Calculated properties

SevenNet-l3i5 (machine-learned potential) gives PtCu2Al2 [R3m] an atomic volume of 14.1 A^3/atom.
PET-OMat-S (machine-learned potential) gives Ti4GaC2Bi [P-6m2] an elastic constant C44 of 65.50 GPa.
revPBE predicts that cubic CsO4Cl (+3.6% (111) biaxial strain, out-of-plane dimension fixed) has a computed band gap of 5.15 eV.
MACE-MPA-0 (machine-learned potential) gives HfSnSi2O8 [I-4m2] (-1.5% uniaxial strain parallel to [001]) a strain energy of 2.787 meV per atom and a uniaxial normal stress (compression negative) of -5.452 GPa.
DFT-PBEsol gives Al3As2Sb [P3m1] (+1.5% uniaxial strain parallel to [1-100]) a cell parameter a of 4.161 Å, a unit cell dimension c of 20.33 Å, a D_calc of 3.880 g/cm3, a mean nearest-neighbour (NN) spacing of 2.507 Å, a distance from arsenic to the closest atom in its first coordination shell of 2.471 Å and a maximum distance from As to its first-shell neighbors of 2.521 Å.
DFT-PBEsol gives scandium aluminate (ScAlO3) [R32] (remark: doubtful) an electron effective mass m* of 1.82 m_0.
DFT-PBEsol gives InBN2 [P3m1] (remark: doubtful: the cell is unstable against strain in DFT) an elastic constant C11 of 31.14 GPa, an elastic constant C12 of 330.0 GPa, an elastic constant C13 of 110.0 GPa, an elastic constant C33 of 563.3 GPa and an elastic constant C44 of 49.04 GPa.
rev-vdW-DF2 gives ScHO2 [Cmc21] (at 2 GPa) (remark: without LO-TO splitting) a top zone-centre optical mode of 2990 cm^-1.
DFT-PBEsol predicts that IrNiGeSi [Pmn21] has a ΔEf of -0.54 eV atom⁻¹.
PBE+D3(BJ) gives WMo2ReS8 [P-6m2] (+3% uniaxial strain along [11-20], other dimensions held) a mean nearest-neighbour (NN) spacing of 2.395 Å, a distance from rhenium to the closest atom in its first coordination shell of 2.383 Å and a maximum distance from Re to its first-shell neighbors of 2.392 Å.
DFT-PBE predicts that LaLuO3 [P21/m] (remark: doubtful: it includes the strain energy of another functional's geometry) has a ΔEf of -3.46 eV atom⁻¹.
DFT (LDA) gives HfTiVTe6 [P3m1] (keeping the HfZrVTe6 lattice) a density of states N(E) averaged over approximately EF ± 0.2 eV of 0.569 states/eV per atom, a spin polarization near EF of 29.19 % and a largest atomic spin magnetic moment of 1.136 Bohr magnetons.
DFT-PBEsol gives a sheet of CrFeBr6 a cell parameter a of 6.366 Å, a mean nearest-neighbour (NN) spacing of 2.479 Å and a geometric thickness (center to center of the outermost atoms) of 2.871 Å.
MACE-MPA-0 (machine-learned potential) predicts that VNi2AlO6 [R3] (remark: without LO-TO splitting) has a top zone-centre optical mode of 748 cm^-1.
DFT (LDA) predicts that a sheet of Ga3TeSeS has an electron affinity of 3.96 eV.
DFT (LDA) predicts that antifluorite Rb2S [Fm-3m] (-3% biaxial strain in the (001) plane) (remark: without LO-TO splitting) has a top zone-centre optical mode of 176 cm^-1.
DFT-PBEsol predicts that Sb2FeGaO6 [R3] has a cell parameter a of 5.555 Å, a unit cell dimension c of 13.98 Å, a D_calc of 6.204 g/cm3 and a mean nearest-neighbour (NN) spacing of 1.949 Å.
PET-OMat-S (machine-learned potential) gives AlIn3Sb4 [P-43m] a ΔEf of -0.11 eV atom⁻¹.
DFT-PBE gives zinc-blende gallium arsenide (ε_biax = -3% in the (001) plane) an atomic volume of 23.2 A^3/atom. When unstrained GaAs (F-43m) is measured, the volume is 22.59 Å³/atom (diffraction).
DFT-PBE gives Hf2Si2SeS [P4mm] (+1% uniaxial strain parallel to [001]) a computed band gap of 0.00 eV.
SevenNet-l3i5 (machine-learned potential) predicts that Cu8S7Se [P3m1] has a lowest optical-branch frequency at the BZ center (negative for an imaginary mode) of 24.32 cm^-1.
DFT-PBEsol predicts that Mg3SSe2 [I-4m2] has an isotropic shear modulus μ (Hill approximation) of 15.99 GPa, a VRH-averaged elastic modulus E of 43.45 GPa, an elastic constant C11 of 78.67 GPa, an elastic constant C12 of 30.43 GPa and an elastic constant C13 of 45.47 GPa.
DFT (LDA) gives SnSi11 [R3] a computed band gap of 0.24 eV.
DFT-PBE predicts that MgZnO2 [R-3m] has a computed min. direct gap of 2.716 eV. In the lab, MgZnO2 (alloy, P63mc) shows a band gap of 4.5 eV (film).
DFT-PBEsol predicts that ScPb2NbO6 [Amm2] (ε_biax = +2% in the (001) plane) has an εs of 60.8.
DFT-PBE gives NaSrIn3P4 [P-43m] a ΔEf of -0.30 eV atom⁻¹.
PET-OMat-S (machine-learned potential) gives W3Re [P4/mmm] an isotropic shear modulus μ (Hill approximation) of 136.7 GPa, a VRH-averaged elastic modulus E of 356.4 GPa, an elastic constant C11 of 489.1 GPa, an elastic constant C12 of 195.1 GPa, an elastic constant C13 of 222.0 GPa and an elastic constant C33 of 465.2 GPa.
DFT-PBE predicts that MgTlH3 [Pm-3m] (ε_biax = +1% in the (110) plane) has a strain energy of 0.600 meV per atom and an average in-plane stress (tensile positive) of 0.883 GPa.
DFT-PBE predicts that LiCo6P4 [P-6m2] (+4.5% (10-10) biaxial strain, out-of-plane dimension fixed) has a density of states N(E) averaged over approximately EF ± 0.4 eV of 0.692 states/eV per atom, a strain energy of 57.76 meV per atom and an average in-plane stress (tensile positive) of 16.52 GPa.
DFT-r2SCAN gives HfGeSi2Se8 [P3m1] a ΔEf of -0.11 eV atom⁻¹.
PET-OMat-S (machine-learned potential) predicts that AuCuNiSn [Pmn21] has an atomic volume of 15.4 A^3/atom.
DFT-PBEsol predicts that Ti5SnN6 [C2/m] has a cell parameter a of 5.242 Å, a b-axis length of 9.108 Å, a unit cell dimension c of 5.252 Å, a D_calc of 6.198 g/cm3, a mean nearest-neighbour (NN) spacing of 2.132 Å and an angle β between the conventional lattice vectors a and c of 109.1 °.